Simulation summary

Calculations on 2H-WS2 [P63/mmc] with optB88-vdW yield a C33 of 56.67 GPa, a C44 of 14.83 GPa and a Poisson's ratio νH in the Hill approximation of 0.229.

With GLLB-SC, we obtain for C3Si2Sn [Cmc21, no. 36] a hole eff. mass (directional harmonic avg.) of 0.587 mₑ.

Calculations on GeSi3 [P3m1] with DFT-r2SCAN (remark: without LO-TO splitting) yield a highest Γ-point phonon frequency of 498 cm-1. In the lab, Si0.75Ge0.25 (diamond-type random alloy, Fd-3m) shows a highest zone-centre phonon of 502 cm⁻¹ (film, 300 K, Raman scattering).

With HSE06@PBE, we obtain for InAlP2 [P3m1] (+3% uniaxial strain along [1-100], other dimensions held) a calculated lowest direct bandgap of 1.885 eV. In the lab, In0.5Al0.5P (zincblende random alloy, F-43m) shows a smallest direct gap of 2.6 eV (film, low-temperature optical absorption).

Calculations on SnPbZr2O6 [Pmm2] with HSE06@PBE yield a calculated lowest direct bandgap of 2.725 eV.

With DFT-PBE, we obtain for AgAs2CuSe2 [Pmn21, no. 31] an E_form of -0.09 eV per atom.

Calculations on B2CSiZn [Pmn21, no. 31] (under 3 GPa) with DFT-PBEsol yield an a-axis lattice constant of 2.855 Å, a unit cell dimension b of 10.49 Å, a lattice constant c of 3.899 Å, a mass density of 3.614 g/cm3, a mean nearest-neighbour (NN) spacing of 1.835 Å and a distance from boron to the closest atom in its first coordination shell of 1.583 Å.

With DFT-PBEsol, we obtain for Al2NbO8Ta [Cm, no. 8] (-1.5% uniaxial strain parallel to [010]) a strain-induced change in total energy of 2.593 meV per atom and a σ (uniaxial, tension positive) of -4.404 GPa.

With vdW-DF-C09, we obtain for InAl2NP2 [P3m1] a volume of 18.9 A^3/atom.

Calculations on AlAuI4 [R-3m, no. 166] with DFT-r2SCAN yield a calculated band gap of 0.00 eV.

Calculations on CaCu4Lu2Zr [R-3m, no. 166] (-1.5% uniaxial strain parallel to [0001]) with MACE-MPA-0 (machine-learned potential) yield a volume of 19.6 A^3/atom.

With MACE-MPA-0 (machine-learned potential), we obtain for EuGe2-type CaSi2 (ε_biax = -0.75% in the (11-20) plane) a volume of 20.9 A^3/atom. As measured, unstrained CaSi2 (P-3m1) has a volume of 22.25 Å³/atom (diffraction).